Within DFT-r2SCAN, rhombohedral Na₅AgAs₂ (R-3m, rhombohedral) is found to have an atomic volume of 23.4 Å³ per atom.
orthorhombic C₂N₂S₃ (Pnma, orthorhombic) was studied in HSE06+D3(BJ), where its atomic volume equals 18.9 Å³ per atom. In experiments on it, the volume is 19.37 Å³/atom (diffraction).
Within DFT-PBEsol, In3GaP4 (R-3m) is found to have an atomic volume of 19.4 Å³ per atom.
Within vdW-DF3-opt2, trigonal Pb₄Mg₂Se₅Te (P-3m1, trigonal) is found to have an atomic volume of 27.2 Å³ per atom.
Within DFT-HSE06, Sr3VN3 (Cmcm) is found to have an atomic volume of 18.6 Å³ per atom.
tetragonal ZrTa₂C₃ (I4/mmm, tetragonal) (-1.2% uniaxial deformation along [100]) was studied in DFT-PBEsol, where its atomic volume equals 11.4 Å³ per atom.
YZn2Sn2 (P4/nmm) was studied in DFT-PBEsol, where its atomic volume equals 22.0 Å³ per atom.
Within DFT-r2SCAN, orthorhombic Mg₂CuScS₄ (Fmm2, orthorhombic) is found to have an atomic volume of 21.8 Å³ per atom.